{"formula": "B2 CoSi", "case": "uniaxial strain ∥ [001]: +0.5%", "xc": "GGA-PBEsol", "calculated energy gap [eV]": 0.00}
{"formula": "CB4Cl6O", "sg": "R3m", "xc": "rVV10", "V/N [A^3/atom]": 20.8, "experimental value": "volume 22.69 Å³/atom (292 K, diffraction)"}
{"formula": "ZnAgGaTe3", "sg": "Cm", "xc": "HSE", "CBM effective mass [m_0]": 0.11}
{"formula": "RhPt3Zn4", "sg": "P4/mmm", "xc": "PET-OMat-S (machine-learned potential)", "V/N [A^3/atom]": 14.3}
{"formula": "ordered Ga0.5Al0.5As0.5Sb0.5", "sg": "Pmm2", "case": "(001) biaxial strain, ε = -0.5%", "xc": "AK13", "calculated energy gap [eV]": 1.00}
{"formula": "CuAgGe2N2O2", "sg": "Pm", "xc": "r²SCAN", "calculated lowest direct bandgap [eV]": 1.841}
{"formula": "LiHgBiF6", "sg": "P3", "case": "uniaxial strain ∥ [0001]: +0.5%", "xc": "HSE06+BSE", "binding energy E_bind of the lowest momentum-direct exciton [eV]": 1.228, "E_opt (first bright exciton) [eV]": 4.453, "RI at 589 nm (incl. excitons)": 1.928}
{"formula": "BeInAlSe4", "sg": "I-4", "xc": "DFT-LDA", "direction-averaged hole mass mh (harmonic mean) [m_0]": 0.330}
{"formula": "CaAl2Te4", "sg": "I422", "xc": "rev-vdW-DF2", "softest optical mode frequency at q = 0 (negative if unstable) [1/cm]": 50.71}
{"formula": "ordered MgAl0.75Ga0.25AsO", "sg": "P1", "xc": "GGA-PBEsol", "maximum zone-centre vibrational frequency of the computational cell [1/cm]": 590.8, "alloy formation enthalpy from the Pca21 parent compounds MgGaAsO and MgAlAsO [meV/atom]": 0.614, "direction-averaged hole mass mh (harmonic mean) [m_0]": 1.056}
{"formula": "LuAlTa2O8", "sg": "Cmmm", "xc": "r²SCAN", "direction-averaged hole mass mh (harmonic mean) [m_0]": 2.934}
{"formula": "Sr2MgNSb", "sg": "P4/mmm", "xc": "N12", "calculated energy gap [eV]": 0.00}